At the DFT-PBEsol level, Mg3ZnO4 (Pmmm) shows a distance from oxygen to the furthest atom in its first coordination sphere of 2.138 Å.
According to OFR2, the lutetium chromium boride LuCrB<sub>4</sub> (Cmmm) has a ΔH<sub>f</sub> of -0.70 eV atom⁻¹.
According to vdW-DF3-opt2, the Zr-Rh-Al compound ZrRhAl<sub>5</sub> (P4/mmm) (-1.6% biaxial strain in the (100) plane) has a density of states within about 0.2 eV of the Fermi energy of 0.326 states/eV per atom, a ΔE vs. the undeformed cell of 7.643 meV atom⁻¹ and a mean in-plane stress σ<sub>∥</sub> (positive = tensile) of -4.551 GPa.
According to HSE06+D3, C26H34N4 (P-1) (at 1 GPa) has a calculated E<sub>gap</sub> of 2.37 eV.
At the vdW-DF3-opt1 level, the Sc-Ru-Cu compound Sc<sub>2</sub>RuCu (Fm-3m) shows a ΔH<sub>f</sub> of -0.49 eV atom⁻¹.
At the WC level, Mn<sub>3</sub>MgSSe<sub>3</sub> (P3m1) (on the lattice of MgZn3SSe3) shows a total magnetic moment per atom of 1.82 μ_B/atom.
According to DFT-PBEsol, the Au-In compound Au<sub>3</sub>In (I4/mmm) has a density of states within about 0.2 eV of the Fermi energy of 0.309 states/eV per atom and an avg. Fermi velocity v<sub>F</sub> of 11.23 10⁵ m/s.
At the PET-OMat-S (machine-learned potential) level, LaPd4Ag (F-43m) shows a B<sub>0</sub> of 110 GPa.
According to MACE-MPA-0 (machine-learned potential), YHfPt6 (Amm2) has a G<sub>VRH</sub> of 91.33 GPa, a Hill-averaged Young's modulus of 240.3 GPa, an ω<sub>max</sub>(Γ) of the simulation cell of 199.8 cm-1, a ΔE relative to the P4/mmm configuration of 7.576 meV atom⁻¹, a Poisson's ratio (Voigt–Reuss–Hill average) of 0.315 and a speed of sound (longitudinal, polycrystalline) of 4.394 km s⁻¹.
According to DFT (LDA), Ta12AlSi5C6 (P-62m) has a density of states within about 0.4 eV of the Fermi energy of 0.357 states/eV per atom.
At the DFT-HSE06 level, the magnesium cadmium zinc selenide Mg<sub>2</sub>CdZn<sub>2</sub>Se<sub>5</sub> (I-4m2) (+1.2% uniaxial strain along [100]) shows a calculated E<sub>gap</sub> of 2.53 eV.
According to DFT-r2SCAN, the scandium iron oxide Sc<sub>3</sub>FeO<sub>6</sub> (R-3) (remark: not the ground state) has a ΔH<sub>f</sub> of -3.30 eV atom⁻¹.
At the DFT-HSE06 level, VTe2 (P-6m2) (on the lattice of MoTe2) shows a total magnetic moment per atom of 0.33 μ_B/atom.
According to DFT-HSE06, the Ra-Cr-Bi compound RaCr<sub>2</sub>Bi<sub>2</sub> (I4/mmm) (+1% biaxial strain in the (110) plane) has a total magnetic moment per atom of 0.00 μ_B/atom.
According to DFT-r2SCAN, the zirconium niobium molybdenum germanide ZrNb<sub>2</sub>MoGe<sub>4</sub> (R-3m) has a ρ of 7.972 g/cm^3, an average nearest-neighbor distance of 2.664 Å, a lattice parameter a of 4.312 Å, a c-axis lattice parameter of 25.75 Å and an average distance from the Ge site to its 6 nearest neighbors of 2.719 Å.
According to PBEsol+DMFT, the Pt-Ni compound PtNi<sub>3</sub> (I4/mmm) has a maximum PM-phase persistent d-shell moment of 0.337 Bohr magnetons, a maximum equal-time d-shell moment of 1.057 Bohr magnetons and a quasiparticle mass enhancement of 2.016.
At the DFT-r2SCAN level, the potassium cadmium mercury antimonide KCd<sub>2</sub>Hg<sub>2</sub>Sb<sub>3</sub> (R-3m) shows a density of states within about 0.2 eV of the Fermi energy of 0.041 states/eV per atom.
At the DFT-r2SCAN level, the indium aluminum phosphide In<sub>5</sub>AlP<sub>6</sub> (Pm) (+2.25% biaxial strain in the (010) plane) shows an electron band mass of 0.09 m₀.
At the r²SCAN+D3(BJ) level, the platinum tin niobium sulfide PtSn<sub>2</sub>Nb<sub>2</sub>S<sub>10</sub> (P-3m1) (at 4 GPa) shows a relative volume change of -7.982 %.
According to DFT-HSE06, Zr5Co (Cmmm) has a calculated E<sub>gap</sub> of 0.00 eV.
At the DFT (LDA) level, LiO2 (Pa-3) shows an average volume per atom of 8.6 Å3/atom. Measurements on LiO2 (Fm-3m) find a volume of 8.59 Å³/atom (diffraction).
According to evGW@r²SCAN, the strontium lead oxide Sr<sub>2</sub>Pb<sub>3</sub>O<sub>8</sub> (C2/m) has a calculated E<sub>gap</sub> of 2.88 eV.
According to HSE06+D3, tetradymite-type Bi<sub>2</sub>Te<sub>2</sub>Se (+1.5% uniaxial strain along [1-100], other dimensions held) has an average nearest-neighbor distance of 3.045 Å, a shortest Se nearest-neighbour distance of 3.094 Å and a distance from selenium to the furthest atom in its first coordination sphere of 3.105 Å.
At the DFT-HSE06 level, the Ta-Nb-W-Pt compound Ta<sub>3</sub>NbW<sub>2</sub>Pt<sub>2</sub> (Pmm2) shows an average volume per atom of 16.7 Å3/atom.